Crystal & Symmetry & System & Functional & Remark & Result & observed \\
\hline
monoclinic Be$_2$Ge$_2$AsP$_3$ & Pc & - & r2SCAN & - & shear modulus of elasticity 68 GPa; E-modulus 161 GPa & - \\
PtGeTe & P213 & - & r2SCAN & - & ρ$_{calc}$ 10.52 g/cm^3; E$_{coh}$ 4.42 eV per atom & - \\
orthorhombic SnSeS & Pnma & Ag$_{\mathrm{i}}$ & r²SCAN+rVV10 & may include the filling of a band & binding energy E$_b$ of one inserted Ag atom -0.47 eV & - \\
monoclinic K$_2$(NO$_2$)(NO$_3$) & P2$_1$/m & - & r2SCAN & - & mean atomic volume 16.8 Å3/atom & - \\
Y7Cu16Sc8GaTe32 & Cm & - & HSEsol & - & mean atomic volume 26.6 Å3/atom & - \\
orthorhombic RbBa$_2$AsO & Pnma & (121) surface & r²SCAN+rVV10 & about 0.7 eV more on a face of like energy & semilocal IP 1.82 eV; electron affinity χ from a semilocal functional 0.80 eV & - \\
monoclinic Ba$_2$SnS$_4$ & P2$_1$/c & - & an estimate of Ce³⁺'s light (PBEsol ΔSCF and a learned potential's force constants) & - & estimated Ce³⁺ Stokes shift 0.53 eV; estimated PL linewidth of each Ce(III) doublet component at T = 300 K 284 meV & - \\
tetragonal Ba$_3$CaH$_2$S$_3$ & P4/mmm & - & r2SCAN & - & mean atomic volume 26.5 Å3/atom & - \\
hexagonal ZnMoN$_2$ & P6$_3$/mmc & - & HSE06 & - & theoretical minimum direct band gap 2.37 eV; theoretical E$_{gap}$ with SO coupling 0.98 eV & - \\
monoclinic NaTa$_7$Nb$_2$C$_9$ & P2/m & - & r2SCAN & - & magnetization M 0.00 μB/atom & - \\
cubic NaIrCdH$_6$ & F$\bar{4}$3m & - & r2SCAN & - & ρ$_{calc}$ 6.61 g/cm^3; E$_{coh}$ 2.85 eV per atom & - \\
monoclinic thallium trichloride & C2/m & - & r²SCAN+rVV10 & - & shear modulus of elasticity 7 GPa; E-modulus 19 GPa & - \\
rhombohedral Ba$_3$In(BO$_3$)$_3$ & R$\bar{3}$ & Be$_{\mathrm{B}}$ & derived from HSE06, and from the study of a defect (r²SCAN, against HSE06's band edges) & - & depth of the dopant acceptor level from the nearest band edge 1.32 eV & - \\
rhombohedral Ga$_2$GeSiSe$_2$ & R3m & - & r²SCAN+rVV10 & - & mean atomic volume 23.6 Å3/atom & - \\
rhombohedral GaSb$_3$O$_6$(PO$_4$)$_2$ & R$\bar{3}$m & - & r2SCAN & - & high-frequency dielectric constant ε$_∞$ (r2SCAN) 3.21 & - \\
rhombohedral CsTi$_3$Bi$_4$ & R$\bar{3}$m & - & r²SCAN+rVV10 & - & ρ$_{calc}$ 8.15 g/cm^3; E$_{compound}$ − E$_{competing}$ phases -14 meV/atom; E$_{coh}$ 3.61 eV per atom; DOS(E$_F$) 0.49 per eV per atom & - \\
Cu8Cd15ZnIn7BS32 & P1 & - & r²SCANh & - & ρ$_{calc}$ 4.73 g/cm^3; E$_{compound}$ − E$_{competing}$ phases 31 meV/atom & - \\
A15 Mo$_3$Ga & - & - & r2SCAN & - & formation energy from the elements -0.19 eV per atom & formation enthalpy -66.4 kJ/mol, or -0.172 eV/atom (powder, high-temperature direct synthesis calorimetry) \\
monoclinic Rb$_3$Y$_{18}$Sn$_4$Se$_{17}$ & C2/m & - & r2SCAN & - & theoretical electronic band gap 0.00 eV & - \\
trigonal AlGeTe & P$\bar{3}$m1 & - & r²SCAN+D4 & - & mean atomic volume 28.2 Å3/atom & - \\
Li2MgO2 & P63/mmc & - & G0W0 from r²SCAN & - & theoretical fundamental band gap from G₀W₀ 6.77 eV & - \\
rhombohedral NiHfO$_3$ & R3c & - & PBEsol & - & magnetization M 0.00 μB/atom & - \\
monoclinic ScNb$_2$N$_3$ & C2/m & - & r2SCAN & - & shear modulus of elasticity 160 GPa; E-modulus 403 GPa & - \\
tetragonal CaY$_4$Sb$_4$Te & I4/mmm & - & PBEsol & - & magnetization M 0.00 μB/atom & - \\
LuWN3 & Pbcn & - & r2SCAN & - & ρ$_{calc}$ 8.85 g/cm^3; E$_{compound}$ − E$_{competing}$ phases -81 meV/atom; E$_{coh}$ 6.50 eV per atom & - \\
orthorhombic Ag$_2$TeO$_2$F$_4$ & Pbcn & - & r2SCAN & - & theoretical electronic band gap 0.84 eV & - \\
orthorhombic MgV$_2$O$_5$ & Cmcm & - & r²SCAN+U & - & K$_0$ 111 GPa & - \\
orthorhombic yttrium metaborate & Pbcn & (010) surface & r²SCAN+rVV10 & - & surface energy σ 0.88 J/m² & - \\
monoclinic Li$_3$Ca$_2$AlAs$_2$Se$_2$ & P2/m & (001) surface & r²SCAN+rVV10 & - & ionization potential (IP) 3.51 eV & - \\
tetragonal V$_5$Mn$_4$Fe$_2$ & I4/mmm & (118) surface & r2SCAN & - & surface energy σ 2.65 J/m² & - \\
rhombohedral Co$_3$CuGa$_4$ & R3 & - & r²SCAN+rVV10 & - & shear modulus of elasticity 79 GPa; E-modulus 203 GPa & - \\
triclinic Hg$_8$Cd$_7$PdO$_{16}$ & P$\bar{1}$ & - & HSE06 & - & magnetization M 0.00 μB/atom & - \\